DFT results

FeCsS₂ in Immm, #71, -1.5% biaxial strain in the (001) plane
functional: SevenNet-0 (machine-learned potential)
mean atomic volume: 29.0 Å³ per atom
measured: unstrained FeCsS2 (Immm): volume 28.79 Å³/atom (diffraction)

Hg4SSe3 in P3m1
functional: PET-OMat-S (machine-learned potential)
mean atomic volume: 29.9 Å³ per atom